Calculated properties

Al₂O₃ (R3m, no. 160) by DFT-PBEsol (remark: without LO-TO splitting) → maximum zone-center phonon frequency (no LO-TO splitting) 848 1/cm [experiment: Al2O3 (corundum, R-3c): highest zone-centre phonon 751 cm⁻¹ (ceramic, Raman backscattering)]
wurtzite InN (P6₃mc, no. 186), -3% (101̄0) biaxial strain by GFN1-xTB (tight binding) (remark: without LO-TO splitting) → maximum zone-center phonon frequency (no LO-TO splitting) 445 1/cm [experiment: InN (F-43m): highest zone-centre phonon 457 cm⁻¹ (film, Raman scattering)]
InGaSb2 (P3m1), at 2 GPa by PET-OMat-S (machine-learned potential) (remark: without LO-TO splitting) → maximum zone-center phonon frequency (no LO-TO splitting) 202 1/cm
wurtzite CdS (P6₃mc, no. 186), -2.4% (0001) biaxial strain by WC (remark: without LO-TO splitting) → maximum zone-center phonon frequency (no LO-TO splitting) 308 1/cm [experiment: CdS (F-43m): highest zone-centre phonon 246 cm⁻¹ (film, 4.1 nm, 100 K, in situ resonant Raman)]
GaCuS₂ (P3m1, no. 156) by DFT-PBEsol (remark: without LO-TO splitting) → maximum zone-center phonon frequency (no LO-TO splitting) 387 1/cm [experiment: GaCuS2 (chalcopyrite, I-42d): highest zone-centre phonon 372 cm⁻¹ (Raman spectroscopy)]
Hf3ZrC4 (P4/mmm), on the lattice of Hf3TiC4 by PET-MAD-S 1.6 (machine-learned potential) (remark: without LO-TO splitting) → maximum zone-center phonon frequency (no LO-TO splitting) 645 1/cm
ordered In₀.₅Ga₀.₃₇₅Al₀.₁₂₅N (Pm, no. 6) by GFN1-xTB (tight binding) (remark: without LO-TO splitting) → maximum zone-center phonon frequency (no LO-TO splitting) 510 1/cm
SrHfO3 (Pm-3m), at 20 GPa by DFT-PBEsol (remark: without LO-TO splitting) → maximum zone-center phonon frequency (no LO-TO splitting) 734 1/cm